Computed values

1. orthorhombic La3InS6 [Pnn2]: r²SCAN volume 24 Å³/atom [experiment: La3InS6 (P21212): volume = 24.05 Å³/atom (diffraction)]